Computed values

When ZrSnS₄ (P1, No. 1) is calculated with rev-vdW-DF2, the computed gap between filled and empty levels is 0.122 eV. When Ti₄C₂GeSn(112̄0) surface (P6̄m2, No. 187) (7.8 Å film) is calculated with TM, the work function is 3.67 eV. When a neutral Co vacancy in Hf2MnCo3 (R-3m) (24-atom cell) is calculated with GGA-PBEsol, the mean outward shift of the defect site's first shell of neighbours is -0.014 Å and the largest shift of a host atom is 0.064 Å. When a neutral Bi vacancy (V_Bi) in Sr₂Bi₂O₅ (P2₁/c, No. 14) (36-atom cell) is calculated with HSE06, the computed gap between filled and empty levels is 1.963 eV, the net spin moment of the cell is 1 μB and the largest spin moment on one atom is 0.898 μB. When a Te atom occupying a Se lattice site (Te_Se) (4-fold site) in CuBiSe₂ (Pnma, No. 62) (1 in 16) is calculated with optB86b-vdW (remark: doubtful: it includes the strain energy of another functional's geometry), the substitution energy is 0.38 eV. We ran MS2 on α-SnSe (Pnma) and found that its mean electron effective mass is 0.20 m_e. When an atomically thin sheet of SnTe (Pnma, No. 62) (3 layers) is calculated with HSE06, the computed band gap is 0.86 eV. When SnTe (ferroelectric distorted rock salt, 1 unit cell thick, Fm-3m) is measured, the band gap is 1.5 eV (few layers, film, 0.63 nm, (001) face, 4.7 K, scanning tunneling spectroscopy). We ran BLYP on a Bi atom occupying a Si lattice site (Bi_Si) in FeAl₃Si₂ (Pbcn, No. 60) (1 in 8) and found that its density of states within about 0.4 eV of the Fermi level is 0.240 states/eV per atom. When a neutral Pt vacancy (V_Pt) (site 3 of 3) in Pt₅NiGe₄ (Amm2, No. 38) (30-atom cell) is calculated with GGA-PBEsol, the density of states within about 0.4 eV of the Fermi level is 0.394 states/eV per atom. We ran optPBE-vdW on a slab model of the (100) surface of Fe₁₀Si (about 10 Å thick) and found that its density of states within about 0.2 eV of the Fermi level is 0.991 states/eV per atom, its spin polarisation near the Fermi level is -14.12 % and its largest spin moment on one atom is 2.796 μB. We ran OFR2 on Nb₃Fe (P4/mmm, No. 123) (remark: doubtful) and found that its largest spin moment on one atom is 1.001 μB. When ordered GaTe₀.₅Se₀.₅ (P6₃mc, No. 186) is calculated with evGW0@r2SCAN, the computed band gap is 1.62 eV. As measured, GaTe0.5Se0.5 (alloy, monoclinic, C2/m) has a band gap of 1.8 eV (nanostructure, photoluminescence). When Ba₄HfZrO₈ (Cmmm, No. 65) is calculated with GGA-PBEsol (remark: doubtful), the mean electron effective mass is 0.51 m_e. We ran r²SCAN on the (11-20) surface of Cd2ZnSe3 (P3m1) (10.5 Å film) and found that its computed band gap is 1.81 eV. In experiments on bulk Cd2ZnSe3 (alloy, P63mc), the band gap is 1.99 eV (295 K, photoluminescence). We ran optPBE-vdW on a Te atom occupying a Cl lattice site (Te_Cl) in a sheet of RuTlOCl₄ (1 in 16) and found that its density of states within about 0.4 eV of the Fermi level is 0.373 states/eV per atom. We ran PET-OMAD-S (machine-learned potential) on MgSbAs (Cmc2₁, No. 36) and found that its formation energy is -0.22 eV/atom. We ran HSE06 on a sheet of Mn2GeBr6 (C2/m) (2 layers) and found that its net magnetic moment is 1.11 μB/atom. When Ag substituting for Ca in CaAl2O4 (P21/m) (1 in 4) is calculated with GW (G0W0 from r2SCAN), the computed widest gap near the Fermi level is 3.052 eV and the computed gap between filled and empty levels is 2.771 eV. We ran r²SCAN on a neutral interstitial C atom (Cᵢ) in Ti₆GaSn₂ (P31m, No. 157) (27-atom cell, from the pure elements) and found that its formation energy is -0.61 eV. We ran HSE06 on La₂BiS (R3̄m, No. 166) and found that its density of states within about 0.4 eV of the Fermi level is 0.365 states/eV per atom. We ran HSE06+D3(BJ) on a neutral As-on-S antisite (6-fold site) in Bi4As2S3 (P-3m1) (36-atom cell, from the pure elements) (remark: doubtful: it includes the strain energy of another functional's geometry) and found that its formation energy is 1.83 eV. When a neutral Sn-on-Si antisite (3-fold site) in GeSi2C2Sn (P63mc) (36-atom cell, from the pure elements) is calculated with PET-OMAD-S (machine-learned potential), the formation energy is 0.07 eV. We ran DD-PBE0 on LiBC2O4F2 (Cmcm) and found that its computed widest gap near the Fermi level is 9.083 eV and its computed gap between filled and empty levels is 9.083 eV. When Cs₂PbSbH(010) surface (P2₁/m, No. 11) (13.9 Å film) is calculated with HSE06 (remark: doubtful: the run may have ended in a false, metastable or unconverged electronic or spin state), the computed smallest direct gap is 1.065 eV. When the (110) surface of ThNiSi (I41md) (7.1 Å film) is calculated with SevenNet-l3i5 (machine-learned potential), the surface energy is 1.37 J/m2. We ran HSE06 on a neutral La vacancy (V_La) (15-fold site) in La₃Pd (Cmcm, No. 63) (24-atom cell) and found that its density of states within about 0.4 eV of the Fermi level is 1.092 states/eV per atom. We ran r²SCAN on Zr₂Pd₂AlSb(110) surface (I4̄2d, No. 122) (4.4 Å film) and found that its surface energy is 1.69 J/m2. When Ga2Al2N3P (R3m) is calculated with r2SCAN+SOC, the density of states within about 0.4 eV of the Fermi level is 0.078 states/eV per atom. When PtSbAs (P2₁3, No. 198) is calculated with PET-MAD-S 1.6 (machine-learned potential), the lowest optical phonon at the zone centre (negative if imaginary) is 79.57 cm⁻¹. When Cd₂ZnS₃ (Cm, No. 8) is calculated with LDA, the computed band gap is 1.19 eV. When a Ga atom occupying a Si lattice site (Ga_Si) (3-fold site) in Hf₃Cu₄Si₄ (C2/m, No. 12) (1 in 12) is calculated with GGA-PBEsol, the substitution energy is 0.39 eV. We ran HSE06 on the (100) surface of ThAsS (P4/nmm) (7.9 Å film) and found that its computed band gap is 0.78 eV.